{"compound": "Ag", "space_group": "Fm-3m", "system": "Ga on Ag's site", "method": "r2SCAN + defect scattering theory", "residual resistivity per atomic percent in the dilute limit [μΩ cm per at.%]": 2.52}
{"compound": "polar orthorhombic Hf₀.₅Zr₀.₅O₂(001) thin film (space group Pca2_1) with silicon-terminated MoSi₂(001) top and bottom electrodes shorted together", "system": "8 cation planes thick, ordered alloy, tetragonal MoSi2 strained to fit the film, abrupt single-domain model, polarization counted from cubic fluorite, polarized from bottom to top, with one O moved from the film's outermost layer into the electrode at the top interface, one per 53 Å², neutral cell, planes counted from the interface that the polarization points away from", "method": "r2SCAN+rVV10", "remark": "not checked against measurements", "Bader charge averaged over the cations in cation plane 7 [e]": 2.66, "Bader charge averaged over the cations in cation plane 8 [e]": 2.25}
{"compound": "polar orthorhombic (Pca21) Hf0.5Zr0.5O2 with Ge on 6.25% of the cation sites", "system": "clamped to the polar phase's (111) plane at -2% biaxial strain, in its own lowest orientation, one quasi-random Hf15Zr15Ge2O64 cell", "method": "PBEsol", "remark": "not checked against measurements", "theoretical band gap (counting any defect levels) [eV]": 3.74}
{"compound": "neutral complex [Ge(C₂H₂O₃)(OH)₂(H₂O)] in water", "system": "trigonal bipyramidal, singlet, ligand bound by 1 alcohol O and 1 carboxyl O; ligand, in any protonation state: glycolate", "method": "B3LYP-D4/C-PCM with 12 explicit outer waters", "mean bond length from Ge to the ligand's alcohol O [Å]": 1.815, "average distance from germanium to the coordinated carboxyl oxygen [angstrom]": 1.942, "Ge–O(H) bond length (avg.) [angstrom]": 1.782, "mean Ge–O(aqua) distance [angstrom]": 1.979, "total number of HBs donated to the outer solvating waters": 4, "hydrogen-bond number NHB (donor: outer waters, acceptor: solute)": 4}
{"compound": "interstitial hydrogen near the Si(001)/SiO₂ interface (model 2)", "system": "0.1 Å into the Si from interface 2, bonded to 2 Si at charge +1, bonded to 1 Si at charge -1", "method": "TASK", "remark": "one site in one model; includes a wider rearrangement of the stack; the same calculation in HSE06 missed its lab check", "defect level (+1/0) above EV of silicon [eV]": 0.59}
{"compound": "(1 1 1) antiphase boundary with Al excess and displacement vector 1/2[1 -1 1] in CsCl-structured ScAl", "method": "r2SCAN + Landauer transport", "remark": "this method missed its lab check on pure metals' clean boundaries", "areal resistance [fΩ m²]": 4.66, "mean electron reflectivity [%]": 63.9, "Landauer conductance per unit area [×10¹⁵ S/m²]": 0.1371}
{"compound": "(Al, F) co-doped rutile TiO₂ with 1 Al replacing Ti and 1 F replacing O in 8 formula units", "system": "lowest arrangement found, (101) film clamped to the lattice of MoO2, space group P1, the ideal rutile cell's axes", "method": "PBEsol", "remark": "not checked against measurements; functionals disagree on how polar it is; for one orientation of the dopants; the cell is polar, so this may be a frozen ferroelectric's response; undoped rutile TiO2 comes out much too soft; includes local shifts around the defects", "P_ionic from formal oxidation states [μC cm⁻²]": 17.7}
{"compound": "dissociative electron ionisation of isolated C₂H₅I to CH₂ICH₂⁺ + H + 2e⁻ (cation rearranged)", "system": "parent molecule: iodoethane", "method": "PBE0-D3(BJ)//ωB97X-D3(BJ)", "thermodynamic threshold energy at 0 K [eV]": 11.30}
{"compound": "clean RuAl(110)", "system": "Cl atom (in Cl4W; bonded to W; one of 2 alike) of reacted WCl6 (split into Cl4W (on Al and Ru) and 2 × Cl (on Al and Ru)), coverage 1.00 per nm²", "method": "RPBE ΔSCF on r2SCAN+rVV10 geometries", "remark": "not checked against measurements; other products may be lower", "BE(Cl 2p3/2) + Φ(adsorbate-free surface) − BE(Cl 2p3/2, Cl bonded to W in WCl₆ gas) [eV]": -2.32}
{"compound": "gaseous SiCl(OH2)", "system": "name: aquachlorosilicon", "method": "ωB97M-V//ωB97X-D3(BJ)", "remark": "not checked against measurements", "adiabatic EA (anion relaxes to weakly associated fragments) [eV]": 1.06}
{"compound": "clean (110) surface of tungsten", "system": "Ru atom (bonded to 6 C, and to 3 W of the surface) of intact adsorbed Ru(EtCp)2, coverage 0.88 per nm²", "method": "r2SCAN on r2SCAN+rVV10 geometries", "remark": "partly dissociated, with a bond stretched by over 18%", "Bader charge on Ru in the ground state [e]": 0.05, "Bader charge on core-ionised Ru, counting the hole's positive charge [e]": -0.21, "Bader electrons gained by the adsorbate upon core-hole creation (overestimates the charge transfer)": 1.04}
{"compound": "AlCl₃ adsorbed on the clean α-Al₂O₃(1-102) surface", "system": "coverage 0.82 per nm², intact", "method": "ωB97M-V//r2SCAN+rVV10", "remark": "not checked against measurements", "binding energy relative to ½ Al₂Cl₆ (negative = more stable than ½ Al₂Cl₆) [eV]": -3.04}
{"compound": "oxygen vacancy in amorphous In–Ga–O (In:Ga = 1:5)", "system": "180-atom sample no. 6", "method": "HSE06 (relaxed in HSE06) + transition-state theory with r2SCAN prefactors", "remark": "a learned potential made the glass; not checked against measurements; corrected for the glass's own relaxation", "activation energy of diffusion for the defect in the +2 charge state, 100–400 °C [eV]": 1.96, "log10 of the diffusion pre-exponential factor D0 in cm²/s, charge state +2, 100 to 400 °C": -0.9}
{"compound": "T-phase (P42/nmc) HfO₂ (101) film with 3 layers of metal ions and vacuum on both sides", "system": "indexed on a 3.6 × 3.6 × 5.2 Å cell, with 4 H2O taken up on each face per 45 Å² cell", "method": "r2SCAN on r2SCAN+rVV10 geometries", "remark": "the same calculation in r2SCAN+rVV10 missed its lab check; it may have no barrier to the lower form; only metastable", "surface energy γ (mean of both faces, relative to the crystal and free H2O at 0 K) [J/m^2]": -0.33, "ΔE per adsorbed H₂O with respect to the clean film (negative when adsorption is favored) [eV]": -1.139}
{"compound": "reaction cyclo[CH2CH2CH2CH2CH]* → cyclo[CH2CH2CH2CHCH]* + H* on Si-terminated hexagonal MoSi2(10-11)", "method": "RPBE//rev-vdW-DF2", "remark": "not checked against measurements", "reaction energy at infinite separation of the adsorbed species [eV]": -0.11}
{"compound": "the reaction MoHO2Cl* → MoO2Cl* + H* on Mo(110)", "method": "optB88-vdW//rev-vdW-DF2", "remark": "the same calculation in rev-vdW-DF2 missed its lab check; the barrier may be too low, as DFT didn't follow the whole path", "reaction barrier measured from the adsorbed reactant [eV]": 0.46}
{"compound": "180° DW on (100) in o-ZrO₂ (Pca21)", "system": "with the tetragonal pattern reversed and the polar layers in register, strained across the polar axis by +1.5% along a and 0% along b", "method": "r2SCAN+rVV10", "avg. Zr bond length, mid-domain [angstrom]": 2.168, "mean bond distance around Zr atoms at the domain wall [angstrom]": 2.179, "average Zr bond length in the activated state for wall propagation [angstrom]": 2.169}
{"compound": "γ-TiAl(110) (Al-terminated) with an atomic O adlayer", "system": "1.37 nm² cell", "method": "optB88-vdW//rev-vdW-DF2", "remark": "not checked against measurements; lies above a mixture of thinner and denser layers in rev-vdW-DF2", "E_form per adsorbate (mean, 2.2 nm⁻², O₂(g) reference) [eV]": -4.70, "E_form per adsorbate (mean, 4.4 nm⁻², O₂(g) reference) [eV]": -4.63}
{"compound": "a-InGaZnO (In:Ga:Zn = 1:3:2)", "system": "O atom (neighbours Ga at 1.88 Å (which has 4 O), Ga at 1.91 Å (4 O), Ga at 2.10 Å (5 O), Zn at 2.13 Å (5 O)), defect-free, quenched sample 4, 1 eV broadening, energy scale calibrated to ZnO's measured peak", "method": "r2SCAN with a full core hole", "remark": "such values missed their lab check; a learned potential made the glass", "O K-edge onset energy (σ = 0.25 Mb) [eV]": 532.98, "E_centroid (O K-edge XAS, 528–548 eV) [eV]": 538.73, "O K-edge XAS peak position (1st of 2 peaks) [eV]": 535.1, "O K-edge NEXAFS peak energy (2nd peak out of 2) [eV]": 538.7}
{"compound": "Si-Si oxidation in Si(SiH₃)₂(OH)-SiH₃ (Si cluster model) by aqueous H₂O₂ + HF", "system": "3 further explicit waters, etchant at 1 mol/L, its parts already together, one-step oxidation", "method": "ωB97M-V/C-PCM//B3LYP-D4", "remark": "this method missed its lab check; the change with temperature is unreliable", "log10 of the Eyring rate constant per bond (s⁻¹) at 80 °C and 1 M preassociated etchant": -4.9}
{"compound": "aqueous Si–C bond cleavage by H2O, assisted by NH₃, in the low-k organosilicate model cluster SiF₃-CH₃", "system": "3 further explicit waters, etchant at 1 mol/L, associative path", "method": "ωB97M-V/SMD//B3LYP-D4", "remark": "this method missed its lab check", "electronic energy of the pre-reaction complex with respect to the separated reactants [kJ mol⁻¹]": -20.4, "electronic energy of TS1 (Si–O bond formation and H transfer) relative to the separated reactants [kJ mol⁻¹]": -15.5, "electronic energy of the adduct intermediate relative to the separated reactants [kJ mol⁻¹]": -82.4, "electronic energy of the second transition state relative to the separated reactants (Si-O forms, Si-C breaks and H transfer) [kJ/mol]": 71.2, "electronic energy change from the isolated reactants to the product complex [kJ mol⁻¹]": -176.8}
{"compound": "Rh adatom (single) on Rh(111), top layer Rh_3Mn in composition", "method": "transition-state theory on RPBE with PBEsol's prefactor", "remark": "not checked against measurements; the added element's arrangement is assumed; only a scale, as the barrier is under 3 kT", "hopping rate per path in the easiest direction at 25 °C [s⁻¹]": 1e+11, "hopping rate per path in the easiest direction at 100 °C [s⁻¹]": 1.8e+11, "hopping rate per path in the easiest direction at 250 °C [s⁻¹]": 3.4e+11, "hopping rate per path in the easiest direction at 400 °C [s⁻¹]": 5e+11}
{"compound": "LuAg4", "space_group": "I4/m", "method": "r²SCAN", "a-axis length [angstrom]": 6.704, "c [angstrom]": 4.142, "expt.": "a = 6.67, c = 4.158 Å (diffraction)"}
{"compound": "reaction AlH(CH₃)₂I* + ScI₂* → AlH(CH₃)I* + Sc(CH₃)I₂* on the Al/Sc-terminated Al₃Sc(111) surface", "method": "harmonic transition-state theory on RPBE//rev-vdW-DF2", "remark": "close to its periodic image, so may depend on the cell's size; only an estimate, as no saddle converged", "common logarithm of the rate constant of the forward reaction in s⁻¹ per site, at 200 °C and unit coverages": 8.2, "common logarithm of the rate constant of the forward reaction in s⁻¹ per site, at 300 °C and unit coverages": 9.0, "common logarithm of the rate constant of the forward reaction in s⁻¹ per site, at 400 °C and unit coverages": 9.6, "log10(k_rev/s⁻¹) at 300 °C, per site at unit coverages": 7.8}